First-principles data

- Re3S4Cl (P-1), -1.5% biaxial strain in the (001) plane: PBE+D3(BJ) orientationally averaged effective hole mass (harmonic average) 0.676 m_0, elastic strain energy 4.504 meV per atom, half-trace of the in-plane stress tensor (compression negative) -2.407 GPa
- Cu5In3 (P-6m2): SevenNet-0 (machine-learned potential) (remark: without LO-TO splitting) ω_max(Γ) 211 1/cm
- BiCu2Sb (P-6m2), -3% biaxial strain in the (0001) plane: BLYP volume 22.2 Å³ per atom
- MoRuSi (P-62m): r2SCAN+rVV10 (remark: doubtful: it includes the strain energy of another functional's geometry) ΔHf -0.34 eV/atom
- BiGeS7Sb3 (P3m1), at 1 GPa: rVV10 unit-cell edge length a 3.964 Å, lattice parameter c 21.37 Å, density 4.976 g/cm^3, mean nearest-neighbour distance 2.741 Å, distance from antimony to the closest atom in its first coordination shell 2.697 Å, maximum distance from Sb to its first-shell neighbors 2.943 Å
- tin dioxide (P3221): HSE06 calculated energy band gap 3.35 eV [expt.: SnO2 (phase not stated): band gap = 3.6 eV (macroscopic bulk)]
- fcc silver: vdW-DF volume 19.2 Å³ per atom [expt.: volume = 16.87 Å³/atom (diffraction)]
- Co2NiRuSi8 (C2/m), -1% biaxial strain in the (100) plane: r2SCAN unit-cell edge length a 12.87 Å, lattice parameter b 3.749 Å, lattice parameter c 6.572 Å, density 5.336 g/cm^3, mean nearest-neighbour distance 2.297 Å, distance from cobalt to the closest atom in its first coordination shell 2.269 Å
- PbZrO3 (Amm2): RPBE orientationally averaged effective hole mass (harmonic average) 0.628 m_0
- alpha-SnSe (Pnma), +0.5% uniaxial strain along [100]: optB88-vdW (remark: doubtful: the k-points may have missed a band edge, or a crossing of bands) electron effective mass m* 0.22 m_0
- GaInSb2 (P3m1), +2% biaxial strain in the (0001) plane, other dimensions held: PBEsol (remark: without LO-TO splitting) ω_max(Γ) 188 1/cm
- MnO6Sr2Ti (Fm-3m): LDA (remark: not the ground state) largest local magnetic moment (spin contribution) 2.411 μB